cubic double perovskite strontium chromium rhenium oxide; DFT (r2SCAN); maximum local moment m$_{max}$: 2.19 Bohr magnetons; volume magnetization μ$_{0M}$: 0.10 T; absolute spin polarisation at the Fermi level: 100 %; vs experiment: Sr2CrReO6 (Fm-3m): saturation moment per atom 0.129 μB (film, magnetometry)
rubidium hexafluoroniobate(V) (R3m, #160); DFT-PBE; average volume per atom: 33 Å³/atom
RbLaSe$_{2}$ (rubidium lanthanum selenide) (R$\bar{3}$m, #166); hybrid DFT (HSE06); formation enthalpy: -2.0 eV per atom
Hf2Co2SbAs (I-42d); DFT (r2SCAN); formation enthalpy: -0.7 eV per atom
chalcopyrite TlCuS$_{2}$ (I$\bar{4}$2d, #122); r2SCAN+rVV10; average volume per atom: 22 Å³/atom; vs experiment: volume 21.87 Å³/atom (diffraction)
KMn$_{4}$AsSe$_{3}$ (Pmc2$_{1}$, #26); DFT (r2SCAN); average volume per atom: 26 Å³/atom
Rb$_{2}$CoI$_{4}$ (rubidium cobalt iodide) (Fd$\bar{3}$m, #227); r2SCAN+U (remark: the magnetic order is undecided); total magnetic moment per atom: 0.0 μB per atom
strontium iron molybdenum oxide (P2$_{1}$/c, #14); r2SCAN+U; formation enthalpy: -2.6 eV per atom
Cs$_{2}$Pt$_{3}$Se$_{4}$ (cesium platinum selenide) (Fmmm, #69); DFT (r2SCAN); calculated electronic band gap: 1.5 eV
YSbO3 (Pnma); DFT (r2SCAN); formation enthalpy: -2.6 eV per atom
ZrTiBi (I4/mmm); DFT (r2SCAN); total magnetic moment per atom: 0.0 μB per atom
LiCl (P63mc); DFT (r2SCAN); ρ$_{calc}$: 1.72 g/cc; decomposition energy (negative if stable): -2016 meV atom⁻¹; cohesion energy: 3.51 eV per atom; vs experiment: LiCl (Fm-3m): density 2.07 g/cm³ (theoretical density), cohesive energy 162.6 kcal/mol (298 K)
Cs$_{4}$TaSbCl$_{12}$ (P4/mmm, #123); r2SCAN+rVV10; total magnetic moment per atom: 0.0 μB per atom
Rb3TeBr (P4/nmm); DFT (r2SCAN); calculated electronic band gap: 2.3 eV
intermetallic ScHfZr (Pmmn, #59); DFT (r2SCAN); total magnetic moment per atom: 0.0 μB per atom
LuBiF$_{6}$ (lutetium bismuth fluoride) (P2$_{1}$/m, #11); DFT (r2SCAN); calculated electronic band gap: 5.7 eV
Mn$_{2}$FeO$_{3}$ (manganese iron oxide) (C2/c, #15); r2SCAN+U; total magnetic moment per atom: 0.0 μB per atom
RaS$_{2}$O$_{7}$ (C2/c, #15); hybrid DFT (HSE06); calculated direct band gap: 6.85 eV
half-Heusler TiIrSb (F-43m); DFT (r2SCAN); bulk modulus: 172 GPa
MgSn2F6 (P3m1); DD-r2SCANH with spin-orbit coupling; excess of the smallest direct bandgap over the fundamental bandgap at the DD-r2SCANH level: 0.25 eV
NaPdF$_{3}$ (sodium palladium fluoride) (Pnma, #62); hybrid DFT (HSE06); formation enthalpy: -2.0 eV per atom
Na$_{2}$PdPtH$_{6}$ (sodium palladium platinum hydride) (Fm$\bar{3}$m, #225); hybrid DFT (HSE06); maximum local moment m$_{max}$: 0.06 Bohr magnetons; volume magnetization μ$_{0M}$: 0.01 T
Er$_{3}$Mo$_{2}$B$_{10}$ (erbium molybdenum boride) (P6/mmm, #191); DFT-PBE; formation enthalpy: -0.6 eV per atom
Gd$_{3}$MoO$_{6}$ (gadolinium molybdenum oxide) (R$\bar{3}$, #148); DFT-PBE; ρ$_{calc}$: 7.45 g/cc; decomposition energy (negative if stable): 113 meV atom⁻¹; cohesion energy: 6.56 eV per atom